Relaxed structures from a DFT study of Rh on Ce's site in CeO2 (Fm-3m)

They can include metastable forms and reference structures, such as a clean host or a free molecule. Learned potentials proposed many of the starting structures, and made any amorphous part.

A periodic cell (Ce19O40Rh, charge +1), relaxed in r2SCAN with forces of up to 0.10 eV/Å left:
60
Lattice="-2.7188 5.4377 8.1565 8.1565 5.4377 2.7188 -8.1565 5.4377 -2.7188" pbc="T T T"
O -6.852 6.744 -1.516
O -4.151 4.07 -1.352
O -4.105 6.801 -1.35
Ce -2.693 2.688 0.003
Ce -5.45 5.435 -0.033
Ce -2.699 8.164 0.051
O 1.152 9.677 1.188
O -6.787 6.789 1.294
O 1.394 6.854 1.345
O -4.13 9.529 1.345
O -1.343 3.975 1.36
O -4.059 4.081 1.384
O 1.397 4.084 1.364
O -1.329 6.693 1.366
O -4.062 6.797 1.381
O -1.505 9.339 1.518
Ce 0.009 2.68 2.686
Ce -2.721 5.422 2.73
Ce 2.737 5.446 2.722
Ce -5.444 8.154 2.71
Ce -0.026 8.167 2.706
Ce -2.699 10.835 2.712
O 6.966 6.566 3.917
O 1.38 9.502 4.005
O -1.37 12.252 4.017
O -1.358 4.073 4.09
O 1.344 4.063 4.065
O -4.085 6.802 4.113
O -1.349 6.817 4.117
O 1.398 6.78 4.07
O 4.153 6.812 4.084
O -6.817 9.521 4.067
O -4.082 9.514 4.075
O -1.344 9.534 4.134
O -9.573 9.66 4.128
O -4.11 12.237 4.093
Ce 0.011 5.421 5.408
Ce -2.733 8.172 5.434
Ce 2.727 8.156 5.431
Ce -5.451 10.896 5.43
Ce 0.012 10.88 5.424
Ce -2.721 13.618 5.455
O 1.31 6.818 6.785
O -4.109 9.523 6.791
O -1.358 9.496 6.81
O 1.367 9.532 6.766
O 1.348 12.246 6.776
O -4.087 12.285 6.799
O -1.362 12.275 6.77
O -3.924 6.748 6.866
O -1.461 6.695 6.898
O 4.078 9.513 6.87
Rh -2.612 5.539 8.051
Ce -0.021 13.629 8.14
Ce 0.026 8.175 8.164
Ce -2.709 10.871 8.153
Ce 2.747 10.888 8.181
O 1.434 9.513 9.496
O 1.427 12.248 9.502
O 4.246 9.68 9.73

A periodic cell (Ce19O40Rh, charge +3, atomic moments summing to 1.9 μB), relaxed in r2SCAN with forces of up to 0.28 eV/Å left:
60
Lattice="-2.7188 5.4377 8.1565 8.1565 5.4377 2.7188 -8.1565 5.4377 -2.7188" pbc="T T T"
O -6.796 6.794 -1.64
O -4.165 4.093 -1.364
O -4.096 6.835 -1.351
Ce -2.733 2.747 -0.094
Ce -5.361 5.413 0.018
Ce -2.72 8.132 0.027
Rh -0.252 10.592 0.463
O -6.789 6.778 1.159
O 1.165 9.532 1.16
O -1.326 3.959 1.309
O -4.069 6.784 1.321
O -4.093 9.532 1.333
O -4.07 4.105 1.386
O 1.439 4.094 1.364
O 1.356 6.831 1.351
O -1.346 6.72 1.45
O -1.423 9.406 1.494
Ce -0.008 2.785 2.702
Ce -2.719 5.423 2.74
Ce 2.755 5.476 2.695
Ce -5.431 8.16 2.662
Ce -2.79 10.886 2.747
Ce -0.005 8.056 2.804
O 6.821 6.572 3.83
O -9.34 9.357 3.87
O -1.333 4.099 3.971
O -4.058 6.825 3.97
O 1.376 9.478 3.989
O -1.372 12.284 3.974
O 1.346 4.054 4.061
O 1.399 6.757 4.075
O 4.122 6.837 4.07
O -6.722 9.555 4.074
O -4.084 9.553 4.054
O -1.372 9.553 4.097
O -4.128 12.252 4.072
O -1.335 6.807 4.317
Ce 0.067 5.339 5.41
Ce 2.738 8.175 5.426
Ce -2.81 8.261 5.39
Ce -5.467 10.94 5.436
Ce 0.004 10.865 5.361
Ce -2.655 13.604 5.43
O -4.187 7.042 6.587
O 1.408 9.597 6.731
O -1.362 12.117 6.747
O 1.361 12.274 6.698
O 1.233 6.862 6.785
O -1.329 9.36 6.796
O -4.106 9.685 6.782
O -4.077 12.396 6.813
O 4.111 9.534 6.928
O -1.689 6.419 7.878
Ce 0.168 8.336 8.149
Ce 2.775 11 8.127
Ce 0.003 13.571 8.054
Ce -2.705 10.881 8.155
O 1.515 9.553 9.47
O 1.334 12.252 9.464
O 4.288 9.763 9.869

A periodic cell (Ce19O40Rh, atomic moments summing to 1 μB), relaxed in r2SCAN with forces of up to 0.23 eV/Å left:
60
Lattice="-2.7188 5.4377 8.1565 8.1565 5.4377 2.7188 -8.1565 5.4377 -2.7188" pbc="T T T"
O -6.927 6.902 -1.488
O -4.183 4.067 -1.331
O -4.143 6.793 -1.344
Ce -5.51 5.45 -0.064
Rh -0.009 0.285 0.004
Ce -2.746 2.723 0.01
Ce -0.01 5.422 0.004
Ce -2.711 8.186 0.062
O 1.105 9.792 1.112
O -1.359 3.952 1.327
O -6.801 6.778 1.304
O -4.18 9.564 1.348
O -4.092 4.112 1.39
O 1.395 4.157 1.379
O -1.342 6.664 1.353
O -4.084 6.827 1.379
O 1.38 6.916 1.362
O -1.604 9.259 1.607
Ce -0.02 2.704 2.709
Ce -2.743 5.439 2.722
Ce 2.711 5.472 2.732
Ce -5.447 8.162 2.722
Ce -0.043 8.178 2.701
Ce -2.737 10.838 2.75
O -9.288 9.258 3.838
O -1.401 4.122 3.982
O 6.835 6.523 4.042
O 1.369 9.504 3.986
O 1.307 4.045 4.083
O -4.094 6.779 4.143
O -1.364 6.844 4.085
O 1.371 6.783 4.077
O 4.093 6.845 4.087
O -4.043 9.483 4.081
O -6.712 9.562 4.099
O -4.108 12.221 4.087
O -1.372 12.282 4.08
O -1.335 9.56 4.181
Ce 0.002 5.399 5.415
Ce 2.709 8.163 5.442
Ce -5.448 10.911 5.433
Ce 0.007 10.875 5.443
Ce -2.715 8.143 5.454
Ce -2.692 13.615 5.462
O -1.414 6.523 6.84
O 1.327 6.844 6.798
O -1.378 9.389 6.839
O -4.132 9.594 6.783
O 1.354 9.55 6.775
O -1.395 12.101 6.811
O 1.347 12.265 6.786
O -4.117 12.357 6.803
O -3.965 6.902 6.934
O 4.052 9.504 6.897
Ce -0.027 13.625 8.105
Ce 0.011 8.159 8.156
Ce 2.771 10.887 8.227
O 1.449 9.505 9.497
O 1.407 12.231 9.509
O 4.317 9.796 9.771

A periodic cell (Ce19O40Rh, charge +4, atomic moments summing to 1 μB), relaxed in r2SCAN with forces of up to 0.35 eV/Å left:
60
Lattice="-2.7188 5.4377 8.1565 8.1565 5.4377 2.7188 -8.1565 5.4377 -2.7188" pbc="T T T"
O -4.126 4.031 -1.345
O -6.783 6.79 -1.279
Ce -2.771 8.05 -0.051
Ce -2.704 2.688 -0.029
Ce -5.365 5.39 0.064
O 0.025 9.608 1.058
O -1.366 4.011 1.342
O 1.341 4.092 1.303
O -6.807 6.763 1.303
O -4.078 6.758 1.329
O 1.402 6.759 1.345
O -3.886 9.496 1.329
O -4.06 4.07 1.393
O 1.415 9.47 1.357
O -1.356 6.857 1.457
Ce -0.017 2.743 2.707
Ce -2.721 5.418 2.735
Ce 2.756 5.415 2.694
Ce -5.443 8.131 2.667
Ce -2.806 10.965 2.72
Ce 0.062 7.991 2.852
O 6.716 6.448 3.783
O -1.408 9.505 3.821
O 1.418 4.031 4.039
O -4.09 6.844 3.985
O -4.17 9.57 4.044
O -9.833 9.842 4.013
O -1.408 12.26 3.993
O -1.315 4.055 4.053
O 1.384 6.712 4.079
O 4.053 6.828 4.076
O -6.9 9.463 4.065
O 1.347 9.458 4.082
O -4.165 12.265 4.096
O -1.34 6.793 4.319
Ce -2.798 8.291 5.289
Ce 0.037 5.341 5.406
Ce 2.705 8.153 5.447
Ce -5.506 10.868 5.441
Ce -0.008 10.878 5.351
Ce -2.766 13.608 5.44
O -3.832 6.742 6.61
O -1.35 9.454 6.665
O 1.345 12.214 6.744
O -1.359 12.288 6.748
O 1.179 6.798 6.777
O -4.117 9.502 6.764
O 1.381 9.541 6.77
O 4.102 9.539 6.842
O -6.789 12.219 6.785
O -4.08 12.205 6.815
Ce -2.724 10.857 8.134
Ce 2.715 10.883 8.091
Ce 0.043 13.5 8.127
O -1.643 6.728 8.19
Ce 0.088 8.282 8.158
O 1.316 9.509 9.491
O 1.446 12.216 9.474
O 3.903 9.506 9.629
Rh 5.1 10.846 10.513

A periodic cell (Ce38O78Rh, charge -1), relaxed in r2SCAN with forces of up to 0.12 eV/Å left:
117
Lattice="-8.1565 5.4377 8.1565 -8.1565 -8.1565 5.4377 8.1565 5.4377 8.1565" pbc="T T T"
Rh -0.001 0.001 0
O -1.659 -1.661 1.659
Ce -2.72 -0.041 2.723
O -1.367 1.365 4.045
O 1.354 1.356 3.977
O -4.083 -4.077 4.07
O -4.086 -1.367 4.091
O -4.096 1.361 4.095
O -1.343 -1.349 4.204
Ce -5.431 -5.426 5.395
Ce -5.442 0.029 5.443
Ce -0.006 -0.007 5.432
Ce -2.725 2.714 5.433
Ce 2.734 2.727 5.423
Ce -2.724 -2.72 5.467
O -6.867 -6.861 6.533
O -6.788 -4.091 6.81
O -4.064 -4.064 6.812
O -4.082 -1.35 6.809
O -6.799 -1.329 6.799
O -4.101 1.367 6.81
O -1.372 1.357 6.781
O 1.346 1.364 6.756
O -6.814 1.46 6.808
O -4.108 4.065 6.787
O -1.367 4.077 6.79
O 1.369 4.073 6.798
O 4.109 4.074 6.781
O -1.361 -1.357 6.862
O -6.868 4.342 6.864
Ce -8.154 -5.5 8.097
Ce -5.429 -2.72 8.168
Ce -8.163 -0.009 8.16
Ce -2.731 0.008 8.175
Ce -0.018 2.724 8.152
Ce -5.5 2.784 8.151
Ce 2.719 5.437 8.162
O -7.063 4.144 9.439
O -9.5 -4.106 9.497
O -6.783 -4.09 9.514
O -4.061 -4.074 9.52
O -9.515 -1.415 9.514
O -6.798 -1.352 9.515
O -4.081 -1.358 9.538
O -9.486 1.236 9.501
O -6.778 1.386 9.521
O -4.081 1.377 9.518
O -1.361 1.38 9.502
O 1.373 1.371 9.493
O -4.188 4.085 9.507
O -1.423 4.088 9.517
O 1.29 4.087 9.518
O 3.954 4.102 9.499
O -1.376 -1.35 9.572
Ce -5.506 5.436 10.81
Ce -8.146 -2.737 10.86
Ce -2.652 -2.715 10.942
Ce -10.861 -0.013 10.877
Ce -5.422 0.012 10.87
Ce 0.038 0.006 10.869
Ce -8.196 2.714 10.882
Ce -2.736 2.708 10.881
Ce 2.703 2.734 10.874
Ce -0.012 5.458 10.891
O -9.448 -1.366 12.233
O -6.734 -1.367 12.234
O -3.969 -1.365 12.245
O -6.796 1.34 12.249
O -4.076 1.343 12.233
O -1.379 1.335 12.231
O -6.781 4.07 12.179
O -4.077 4.078 12.213
O -1.359 4.072 12.237
O 1.357 4.135 12.238
O -4.096 6.795 12.232
O -1.375 6.81 12.238
O -12.112 -1.381 12.252
O -1.095 -1.423 12.312
O -9.531 1.349 12.258
O 1.328 1.485 12.251
O 1.343 6.827 12.254
Ce -10.877 -2.716 13.59
Ce -2.658 -0.064 13.6
Ce -8.14 -0.004 13.6
Ce -5.427 2.712 13.576
Ce 0.006 2.729 13.591
Ce -2.729 5.441 13.583
Ce -0.004 8.22 13.654
O -1.289 -1.622 14.887
O -1.343 1.26 14.943
O -4.056 1.354 14.941
O -6.797 4.077 14.889
O -4.076 4.071 14.942
O -4.094 6.785 14.939
O -1.37 6.812 14.941
O -12.267 -1.354 14.97
O -9.527 -1.352 14.953
O -6.79 -1.357 14.962
O -4.049 -1.345 14.964
O -9.504 1.357 14.996
O -6.786 1.363 14.97
O -1.359 4.049 14.952
O -1.29 9.581 15.219
Ce -10.891 -0.006 16.328
Ce -5.432 0.007 16.318
Ce -8.152 2.728 16.32
Ce -2.715 2.691 16.308
Ce -5.434 5.44 16.284
Ce -2.727 8.146 16.356
O -6.814 4.069 17.547
O -6.791 1.356 17.706
O -4.061 1.359 17.657
O -4.071 4.088 17.66
O -4.074 6.797 17.681
O -9.512 1.365 17.774
Ce -5.437 2.761 19.028
O -6.499 4.381 20.093

A periodic cell (Ce38O78Rh, charge +1), relaxed in r2SCAN:
117
Lattice="-8.1565 5.4377 8.1565 -8.1565 -8.1565 5.4377 8.1565 5.4377 8.1565" pbc="T T T"
Rh -0.001 0 0
O -1.25 -1.249 1.25
Ce -2.697 -0.003 2.696
O -1.364 -1.362 4.04
O -1.363 1.367 4.031
O 1.361 1.367 4.031
O -4.083 -4.082 4.08
O -4.077 -1.363 4.075
O -4.075 1.357 4.074
Ce -5.461 -5.46 5.442
Ce -2.727 -2.728 5.44
Ce -5.431 -0.002 5.429
Ce -0.002 -0.002 5.43
Ce -2.726 2.721 5.43
Ce 2.725 2.722 5.429
O -6.909 -6.905 6.688
O -6.794 -4.116 6.8
O -4.081 -4.082 6.802
O -6.803 -1.359 6.797
O -4.078 -1.36 6.797
O -1.354 -1.36 6.798
O -6.793 1.397 6.794
O -4.081 1.363 6.794
O -1.356 1.357 6.772
O 1.355 1.357 6.772
O -4.122 4.077 6.793
O -1.375 4.082 6.801
O 1.373 4.081 6.8
O 4.122 4.077 6.792
O -6.907 4.186 6.907
Ce -8.158 -5.453 8.136
Ce -5.431 -2.716 8.166
Ce -8.157 0.008 8.155
Ce -2.726 0.01 8.154
Ce -5.461 2.742 8.155
Ce -0.001 2.715 8.155
Ce -2.729 5.438 8.159
O -6.908 4.188 9.408
O -9.517 -4.069 9.516
O -6.797 -4.069 9.516
O -4.074 -4.076 9.518
O -4.076 -1.355 9.52
O -9.513 -1.334 9.514
O -6.801 -1.333 9.513
O -9.519 1.407 9.522
O -6.796 1.407 9.524
O -4.082 1.362 9.514
O -1.361 1.359 9.509
O 1.361 1.359 9.507
O -4.124 4.073 9.519
O -1.373 4.081 9.513
O 1.374 4.082 9.513
O 4.122 4.073 9.516
O -1.362 -1.356 9.553
Ce -8.156 -2.717 10.871
Ce -2.695 -2.716 10.897
Ce -10.883 0.009 10.878
Ce -5.432 0.008 10.878
Ce 0.002 -0.021 10.891
Ce -8.159 2.74 10.86
Ce -2.726 2.711 10.873
Ce 2.726 2.71 10.872
Ce -5.462 5.435 10.854
Ce -0.001 5.436 10.879
O -12.279 -1.354 12.235
O -9.531 -1.363 12.237
O -6.784 -1.362 12.238
O -4.033 -1.355 12.232
O -1.362 1.312 12.226
O 1.362 1.312 12.228
O -9.518 1.36 12.244
O -6.797 1.36 12.242
O -4.075 1.356 12.236
O -6.795 4.075 12.198
O -4.081 4.074 12.231
O -1.356 4.052 12.237
O 1.356 4.052 12.236
O -4.083 6.795 12.232
O -1.36 6.788 12.235
O 1.36 6.788 12.235
O -1.249 -1.469 12.343
Ce -5.429 -2.719 13.592
Ce -8.156 0.004 13.595
Ce -2.696 -0.023 13.595
Ce -5.431 2.709 13.597
Ce -0.001 2.711 13.596
Ce -2.726 5.435 13.585
Ce 0.001 8.172 13.615
O -1.249 -1.468 14.843
O -6.782 -1.363 14.95
O -4.076 6.801 14.949
O -12.279 -1.358 14.959
O -9.53 -1.362 14.951
O -4.035 -1.358 14.958
O -1.364 1.322 14.957
O -9.512 1.362 14.979
O -6.801 1.362 14.979
O -4.076 1.355 14.957
O -6.803 4.079 14.953
O -4.079 4.079 14.953
O -1.354 4.078 14.953
O -1.363 6.835 14.95
O -1.248 9.624 15.063
Ce -10.882 -0.003 16.321
Ce -5.431 -0.002 16.32
Ce -8.155 2.721 16.321
Ce -2.727 2.721 16.321
Ce -5.43 5.447 16.311
Ce -2.696 8.179 16.309
O -9.519 1.351 17.72
O -6.794 1.352 17.719
O -4.083 1.361 17.677
O -6.793 4.081 17.71
O -4.08 4.082 17.676
O -4.075 6.801 17.67
Ce -5.46 2.722 19.055
O -6.907 3.968 20.5

A periodic cell (Ce38O78Rh, charge +3, atomic moments summing to 1.9 μB), relaxed in r2SCAN:
117
Lattice="-8.1565 5.4377 8.1565 -8.1565 -8.1565 5.4377 8.1565 5.4377 8.1565" pbc="T T T"
Ce -2.727 -0.041 2.714
O -1.341 -1.362 4.032
O -1.359 1.37 3.983
O 1.379 1.373 3.952
O -4.027 -4.038 4.08
O -4.068 -1.348 4.067
O -4.069 1.343 4.074
O -7.094 -7.041 5.273
Ce -2.681 -2.685 5.449
Ce -5.437 0.002 5.437
Ce 0.014 -0.001 5.425
Ce -2.714 2.699 5.424
Ce 2.721 2.735 5.426
Ce -5.299 -5.289 5.467
O -6.739 -6.716 6.641
O -1.338 -1.349 6.74
O -1.356 1.36 6.745
O 1.355 1.353 6.732
O -6.759 -4.032 6.809
O -4.032 -4.031 6.806
O -6.804 -1.325 6.805
O -4.074 -1.337 6.796
O -6.792 1.403 6.81
O -4.086 1.379 6.798
O 4.076 4.044 6.782
O -4.147 4.073 6.793
O -1.397 4.083 6.797
O 1.35 4.076 6.795
O -7.014 4.131 7.023
Ce -2.735 0.015 8.122
Ce -0.009 2.737 8.126
Ce -8.154 -5.395 8.17
Ce -5.437 -2.682 8.177
Ce -8.166 -0.003 8.176
Ce -5.446 2.707 8.18
Ce -2.732 5.449 8.173
Ce 2.716 5.422 8.154
Rh -8.294 4.963 8.37
O -1.359 -1.347 9.408
O -9.471 3.853 9.447
O -9.508 -4.089 9.506
O -6.813 -4.065 9.517
O -4.081 -4.059 9.507
O -9.522 -1.387 9.518
O -6.804 -1.326 9.527
O -4.081 -1.33 9.526
O -6.809 1.418 9.545
O -4.106 1.384 9.506
O -1.397 1.382 9.493
O 1.316 1.365 9.464
O 4.091 4.044 9.515
O -4.134 4.095 9.528
O -1.388 4.096 9.509
O 1.356 4.072 9.514
O -9.546 1.279 9.556
O -6.922 4.242 9.601
Ce -0.111 0.084 10.82
Ce -8.172 -2.712 10.886
Ce -2.728 -2.658 10.872
Ce -10.876 -0.022 10.871
Ce -5.442 0.004 10.89
Ce -2.729 2.743 10.876
Ce 2.706 2.708 10.866
Ce -5.375 5.434 10.927
Ce 0.004 5.432 10.886
Ce -8.141 2.643 10.965
O -1.48 -1.151 12.029
O -6.836 -1.371 12.249
O -4.13 -1.378 12.248
O -12.377 -1.338 12.226
O 1.396 1.228 12.211
O -4.057 1.344 12.231
O -1.345 1.462 12.232
O 1.368 4.016 12.239
O -4.062 4.08 12.243
O -1.348 4.117 12.242
O 1.357 6.775 12.249
O -9.584 -1.366 12.253
O -9.486 1.346 12.283
O -6.775 1.337 12.282
O -6.762 4.059 12.303
O -4.061 6.792 12.259
O -1.346 6.816 12.258
Ce -2.708 -0.023 13.518
Ce -8.15 -0.016 13.636
Ce -5.419 2.7 13.643
Ce 0.016 2.72 13.593
Ce -2.708 5.425 13.603
Ce -0.006 8.15 13.616
O -1.152 -1.799 14.755
O -1.342 1.22 14.947
O -4.063 1.343 14.947
O -9.495 -1.359 14.971
O -6.748 -1.371 14.965
O -3.972 -1.373 14.96
O -12.204 -1.323 14.983
O -6.784 1.35 15.013
O -9.489 1.37 15.016
O -1.35 4.042 14.958
O -4.074 4.065 14.963
O -4.098 6.766 14.967
O -1.371 6.841 14.967
O -6.796 4.071 15.069
O -1.38 9.729 15.101
Ce -10.846 0.014 16.35
Ce -5.415 -0.03 16.315
Ce -2.715 2.7 16.304
Ce -5.451 5.424 16.331
Ce -2.794 8.094 16.294
Ce -8.157 2.709 16.352
O -4.067 1.345 17.678
O -4.082 4.029 17.668
O -4.119 6.76 17.678
O -6.762 1.328 17.763
O -9.503 1.364 17.761
O -6.799 4.062 17.95
Ce -5.377 2.661 19.003

A periodic cell (Ce38O78Rh, charge -3), relaxed in r2SCAN:
117
Lattice="-8.1565 5.4377 8.1565 -8.1565 -8.1565 5.4377 8.1565 5.4377 8.1565" pbc="T T T"
O -1.366 -1.41 1.406
Ce -2.72 0.001 2.726
O -4.071 -4.079 4.069
O -4.082 -1.364 4.09
O -1.363 -1.362 4.094
O 1.351 1.345 4.134
O -4.077 1.361 4.084
O -1.361 1.355 4.1
Ce -5.458 -5.477 5.438
Ce -2.716 -2.726 5.428
Ce -5.434 0.009 5.448
Ce -0.001 -0.002 5.441
Ce -2.713 2.722 5.44
Ce 2.72 2.71 5.437
O -6.65 3.954 6.664
O -4.074 -4.078 6.799
O -6.807 -4.034 6.79
O -6.791 -1.359 6.796
O -4.075 -1.36 6.796
O -1.364 -1.359 6.796
O -6.807 1.315 6.801
O -4.074 1.36 6.793
O -1.357 1.361 6.811
O 1.361 1.358 6.827
O -4.011 4.089 6.805
O -1.325 4.071 6.797
O 1.364 4.074 6.798
O 4.048 4.062 6.785
O -6.651 -6.673 6.929
Ce -8.118 -5.462 8.136
Ce -5.435 -2.727 8.145
Ce -8.158 -0.004 8.153
Ce -2.716 0.007 8.164
Ce 0.013 2.716 8.168
Ce -5.458 2.758 8.154
Ce -2.693 5.438 8.155
Ce 2.748 5.438 8.156
Rh 6.871 5.438 8.156
O -9.511 -4.078 9.522
O -6.782 -4.091 9.515
O -4.077 -4.08 9.507
O -9.514 -1.375 9.516
O -6.795 -1.389 9.512
O -4.082 -1.354 9.503
O -1.364 -1.357 9.498
O -9.517 1.337 9.509
O -6.806 1.303 9.5
O -4.071 1.36 9.523
O -1.355 1.367 9.516
O 1.375 1.359 9.528
O -4.012 4.088 9.505
O -1.324 4.079 9.522
O 1.364 4.08 9.519
O 4.05 4.067 9.531
O -6.651 3.946 9.638
Ce -8.118 2.739 10.849
Ce -5.458 5.436 10.835
Ce -8.144 -2.731 10.871
Ce -2.721 -2.719 10.866
Ce -10.869 -0.003 10.877
Ce -5.436 0 10.865
Ce 0.038 -0.02 10.899
Ce -2.712 2.722 10.871
Ce 2.721 2.719 10.884
Ce 0.013 5.45 10.877
O -12.169 -1.369 12.244
O -9.481 -1.36 12.225
O -6.793 -1.361 12.23
O -4.107 -1.348 12.218
O -1.366 -1.308 12.187
O -9.512 1.353 12.234
O -6.781 1.36 12.22
O -4.078 1.367 12.232
O -1.359 1.382 12.239
O 1.351 1.416 12.249
O -4.073 4.075 12.233
O -1.357 4.094 12.233
O 1.362 4.108 12.235
O -4.071 6.806 12.233
O -1.354 6.798 12.226
O 1.375 6.811 12.234
O -6.808 4.084 12.278
Ce -8.144 0.003 13.581
Ce -2.72 0.009 13.592
Ce -5.435 2.73 13.584
Ce -0.001 2.724 13.595
Ce -2.715 5.446 13.585
Ce 0.039 8.182 13.613
O -12.168 -1.369 14.943
O -9.514 1.358 14.937
O -6.795 1.362 14.923
O -4.082 6.785 14.947
O -1.365 9.469 14.901
O -9.481 -1.351 14.952
O -6.792 -1.355 14.95
O -4.107 -1.343 14.964
O -1.365 -1.311 15.003
O -4.082 1.372 14.957
O -1.364 1.377 14.955
O -6.79 4.078 14.952
O -4.075 4.079 14.952
O -1.363 4.079 14.952
O -1.364 6.781 14.95
Ce -10.869 -0.003 16.309
Ce -5.435 0.01 16.311
Ce -8.158 2.721 16.307
Ce -2.716 2.711 16.318
Ce -5.435 5.427 16.32
Ce -2.721 8.148 16.312
O -9.517 1.366 17.649
O -6.805 1.374 17.613
O -6.808 4.073 17.626
O -4.071 1.351 17.672
O -4.073 4.082 17.67
O -4.078 6.79 17.673
Ce -5.458 2.72 19.07
O -6.65 4.21 20.265

A periodic cell (Ce38O78Rh, charge -2, atomic moments summing to 1.1 μB), relaxed in r2SCAN:
117
Lattice="-8.1565 5.4377 8.1565 -8.1565 -8.1565 5.4377 8.1565 5.4377 8.1565" pbc="T T T"
O -1.338 -1.406 1.407
Ce -2.735 0.001 2.749
O -4.071 -4.075 4.07
O -4.082 -1.36 4.089
O -1.37 -1.358 4.091
O 1.349 1.349 4.136
O -4.076 1.357 4.081
O -1.364 1.358 4.076
Ce -5.452 -5.477 5.439
Ce -2.715 -2.728 5.435
Ce -0.002 0 5.441
Ce -2.711 2.728 5.44
Ce 2.72 2.709 5.438
Ce -5.437 0.008 5.453
O -6.649 3.951 6.663
O -4.075 -4.079 6.801
O -6.813 -4.033 6.791
O -6.794 -1.359 6.796
O -4.076 -1.358 6.797
O -1.363 -1.358 6.804
O -6.81 1.315 6.802
O -4.074 1.362 6.793
O -1.357 1.362 6.801
O 1.362 1.358 6.827
O -4.008 4.09 6.803
O -1.318 4.072 6.795
O 1.377 4.077 6.799
O 4.071 4.069 6.786
O -6.649 -6.669 6.932
Ce -8.107 -5.456 8.139
Ce -5.439 -2.726 8.139
Ce -8.159 -0.003 8.156
Ce -2.715 0.014 8.159
Ce 0.016 2.716 8.167
Ce -5.453 2.759 8.155
Ce 2.745 5.439 8.156
Rh 6.972 5.407 8.177
O -9.506 -4.074 9.519
O -6.78 -4.094 9.512
O -4.077 -4.072 9.51
O -9.514 -1.369 9.518
O -6.795 -1.388 9.513
O -4.084 -1.357 9.503
O -1.374 -1.358 9.521
O -9.521 1.346 9.512
O -6.807 1.301 9.505
O -4.07 1.358 9.525
O -1.351 1.365 9.511
O 1.375 1.355 9.534
O -4.008 4.087 9.503
O -1.317 4.078 9.521
O 1.376 4.08 9.518
O 4.07 4.073 9.53
O -6.646 3.944 9.644
Ce -2.743 -2.714 10.837
Ce -5.454 5.437 10.837
Ce -8.141 -2.729 10.872
Ce -10.867 -0.004 10.884
Ce -5.44 0.001 10.863
Ce 0.047 -0.02 10.901
Ce -8.106 2.728 10.862
Ce -2.711 2.726 10.864
Ce 2.719 2.718 10.886
Ce 0.016 5.447 10.877
O -12.165 -1.367 12.247
O -9.474 -1.359 12.228
O -6.78 -1.361 12.233
O -4.084 -1.344 12.216
O -1.345 -1.349 12.23
O -9.507 1.353 12.243
O -6.778 1.36 12.222
O -4.078 1.37 12.237
O -1.369 1.359 12.237
O 1.347 1.416 12.248
O -4.073 4.078 12.233
O -1.357 4.085 12.232
O 1.362 4.106 12.236
O -4.07 6.809 12.238
O -1.349 6.794 12.228
O 1.377 6.813 12.237
O -6.811 4.084 12.282
Ce -10.846 -2.718 13.593
Ce -8.141 0.002 13.586
Ce -2.745 0.045 13.586
Ce -5.439 2.739 13.588
Ce -0.002 2.723 13.594
Ce -2.715 5.444 13.584
Ce 0.051 8.176 13.607
O -12.165 -1.37 14.946
O -9.513 1.358 14.949
O -6.795 1.363 14.927
O -1.345 9.498 14.931
O -9.475 -1.352 14.955
O -6.779 -1.358 14.952
O -4.083 -1.338 14.958
O -1.346 -1.343 14.962
O -4.082 1.375 14.95
O -1.375 1.359 14.952
O -6.794 4.079 14.955
O -4.076 4.082 14.954
O -1.363 4.078 14.952
O -4.082 6.788 14.953
O -1.368 6.797 14.953
Ce -10.867 -0.008 16.309
Ce -5.436 0.011 16.312
Ce -8.159 2.721 16.311
Ce -2.716 2.717 16.324
Ce -5.438 5.424 16.322
Ce -2.735 8.128 16.317
O -6.807 1.37 17.614
O -6.813 4.072 17.63
O -9.525 1.366 17.672
O -4.071 1.35 17.668
O -4.074 4.083 17.673
O -4.078 6.794 17.672
Ce -5.452 2.721 19.071
O -6.646 4.212 20.265
